triclinic Hf₂TeSeS₈ in P-1 / optB88-vdW / calculated band gap E<sub>g</sub>: 0.5 eV
In<sub>3</sub>Ga<sub>3</sub>N<sub>2</sub>P<sub>2</sub>As<sub>2</sub> in #1 / DFT-PBEsol / average volume per atom: 20 A^3/atom
Zn<sub>5</sub>NiO<sub>6</sub> in #12, +4.5% shear strain between [100] and [010] / DFT-HSE06 (remark: without LO-TO splitting) / highest-frequency Γ mode without LO–TO splitting: 544 cm⁻¹
SrSc<sub>2</sub>Te<sub>4</sub> in #10 / GAM / bulk modulus B<sub>0</sub>: 29 GPa
SrCu<sub>3</sub>S<sub>4</sub> in #65 / r2SCAN+D3(BJ)-ATM / mean density of states in a window of roughly ±0.4 eV centred on E<sub>F</sub>: 0.307 states/eV per atom
SrAgSn<sub>3</sub> in #107 / DFT-HSE06 / formation energy per atom: -0.3 eV/atom
In<sub>5</sub>NP<sub>2</sub>As<sub>2</sub> in #160, -1.6% biaxial strain in the (0001) plane / MACE-MPA-0 (machine-learned potential) / average volume per atom: 25 A^3/atom
S in #20 / r2SCAN+D3(BJ) (remark: without LO-TO splitting) / highest-frequency Γ mode without LO–TO splitting: 540 cm⁻¹ [observed: S (Fddd): highest zone-centre phonon = 476.8 cm⁻¹ (vibrational spectroscopy below 20 K)]
CuAu-ordered CuAlS<sub>2</sub> / AFQMC / E<sub>coh</sub>: 4.321 eV/atom
Mg<sub>3</sub>Au<sub>2</sub>Cu in #65 / r2SCAN+rVV10 / mean density of states in a window of roughly ±0.2 eV centred on E<sub>F</sub>: 0.260 states/eV per atom
HfSn<sub>2</sub>S<sub>5</sub>Se in #156, on the lattice of HfTi2S5Se / optPBE-vdW (remark: doubtful: the gap is so narrow that the bands may be crossed or inverted) / calculated smallest direct gap: 0.885 eV
VPd<sub>3</sub> in #221, +1.5% uniaxial strain along [111] / DFT-PBEsol (remark: not the ground state; without LO-TO splitting) / highest-frequency Γ mode without LO–TO splitting: 228 cm⁻¹
PtPb2 in Fm-3m / PET-MAD-S 1.6 (machine-learned potential) / bulk modulus B<sub>0</sub>: 70 GPa
SrNiSeO<sub>6</sub> in #149, at 2 GPa / SG4 (remark: doubtful) / relative permittivity ε<sub>r</sub> (electronic contribution, averaged over directions): 5.873 / long-wavelength refractive index n<sub>∞</sub> averaged over polarisation directions: 2.423
fluorite-type SrCl<sub>2</sub> in #225, -0.8% uniaxial strain along [110] / HSE06+D3 / calculated band gap E<sub>g</sub>: 6.6 eV [observed: unstrained SrCl2 (Fm-3m): band gap = 7.5 eV (Cl K and L2)]
cubic Nb<sub>3</sub>Sn / DFT-r2SCAN / average volume per atom: 19 A^3/atom [observed: volume = 18.33 Å³/atom (diffraction)]